Calculated properties

## NaLiCO₃ [P-62m]
DFT-HSE06 results
calculated band gap: 6.3 eV

## Ba₂AuAlGe₂ [Pmma]
DFT-PBE results
magnetic moment per atom: 0.0 μB/atom

## CsCu₂Cl₃ [Cmcm]
r2SCAN+rVV10 results
cell volume per atom: 24 Å^3/atom
observed: volume 26.35 Å³/atom (diffraction)

## Zr2MnFe3 [Pmna]
DFT-r2SCAN results
cell volume per atom: 15 Å^3/atom

## YMnFeO₄ [R3m]
r2SCAN+U results
calculated lowest direct bandgap: 1.21 eV

## NaAg₂SeI [Fmm2]
r2SCAN+rVV10 results
magnetic moment per atom: 0.0 μB/atom

## K₃TaMn₂As₄ [Cm]
r2SCAN+rVV10 results
magnetic moment per atom: 0.0 μB/atom

## K3Cu2O4 [Cmcm]
DFT-HSE06 results
calculated band gap: 2.2 eV